Simulation summary

BaSrZrO4 in C2/m was studied in r2SCAN, where its formation energy equals -3.37 eV per atom.
Within r2SCAN, In2SiO5 in Immm, no. 71 is found to have a net magnetic moment of 0.00 μB per atom.
Within r2SCAN+U, Ti2NbO5 in Pca21, no. 29 (remark: the magnetic order is undecided) is found to have a net magnetic moment of 0.12 μB per atom.
Within r2SCAN, FeB3 in P21/m, no. 11 is found to have a shear modulus of 236 GPa and a Young's modulus of 555 GPa.
Within HSE06, wurtzite AgBr is found to have a calculated band gap of 2.45 eV. In experiments on AgBr (Fm-3m), the band gap is 2.5 eV (powder, UV-vis diffuse reflectance).
The (001) surface of GaSe in Pmn21 was studied in r2SCAN+rVV10 (remark: may be polar), where its surface energy equals 0.71 J/m².
IrAg in P-3m1, no. 164 was studied in r2SCAN, where its density equals 16.10 g/cm³, its energy above competing phases equals 45 meV/atom, its cohesive energy equals 4.95 eV/atom and its states at Fermi level equals 0.58 per eV per atom.
Within PBEsol+DMFT at 600 K with a fixed double counting, VRu4Si3 in Im-3m (double counting: fixed, bands: pbesol, kelvin: 600) is found to have a magnetic ions' share of the states at the poorer edge of the gap by DMFT, taken as 0 if there is no gap or a wide band sets it of 0.00 %.
BaGa5Si3 in Pmm2 was studied in r2SCAN, where its formation energy equals -0.10 eV per atom.
Within r2SCAN, Mn3Zn2Ge5 in P21/m, no. 11 is found to have a volume of 16.3 Å³ per atom.
Within r2SCAN, Y2Fe2GaGe2Si in Amm2, no. 38 is found to have a bulk modulus of 105 GPa.
ZrMoGa3 in P63/mmc, no. 194 was studied in r2SCAN, where its density equals 7.36 g/cm³, its energy above competing phases equals 317 meV/atom, its cohesive energy equals 4.11 eV/atom and its states at Fermi level equals 0.47 per eV per atom.